DFT results

Within MS-PBEl, tetragonal AgPt4Zn5 (P4/mmm, no. 123) is found to have a calculated energy gap of 0.00 eV.

Within r2SCAN+rVV10, a (010)-oriented surface of orthorhombic HfNb2O8Ti (Imm2, no. 44) (film 10.1 angstroms in thickness) is found to have a calculated energy gap of 0.00 eV.

rhombohedral BiCuRb5Sb (R3m, no. 160) was studied in DFT-HSE06, where its calculated energy gap equals 0.96 eV.

A (110)-oriented surface of tetragonal AgCuIn8Ni2 (P422, no. 89) (film 9.3 angstroms in thickness) was studied in HISS, where its calculated energy gap equals 0.00 eV.

Within DFT-HSE06, a (110)-oriented surface of tetragonal Hf5MnRh4 (P4/mmm, no. 123) (film 4.5 angstroms in thickness) is found to have a calculated energy gap of 0.00 eV.

Within HISS, a (110)-oriented surface of tetragonal Fe3LaTa2 (P4/mmm, no. 123) (film 8.6 angstroms in thickness) is found to have a calculated energy gap of 0.00 eV.

monoclinic Mo3S10W2 (Cm, no. 8) was studied in HISS+SOC, where its calculated energy gap equals 1.47 eV. As measured, Mo0.6W0.4S2 (alloy, P63/mmc) has an optical gap of 1.83 eV (film, 5.2 nm, A exciton peak in optical transmission).

Sn3S5Se (P31m) was studied in HSE06+D3, where its calculated energy gap equals 2.27 eV.

Within HSE06@PBE, a two-dimensional structure of orthorhombic BiI2S2Sb (Pmn2_1, no. 31) (2-layer) is found to have a calculated energy gap of 2.33 eV.

A (001)-oriented surface of orthorhombic Ni5Si (Pmmn, no. 59) (film 9.8 angstroms in thickness) was studied in HSE03, where its calculated energy gap equals 0.00 eV.

Within HISS, a (110)-oriented surface of orthorhombic BrFOSn2 (Cmme, no. 67) (film 5.1 angstroms in thickness) is found to have a calculated energy gap of 3.76 eV.

triclinic Co6TaW3 (P1, no. 1) was studied in DFT-r2SCAN, where its calculated energy gap equals 0.00 eV.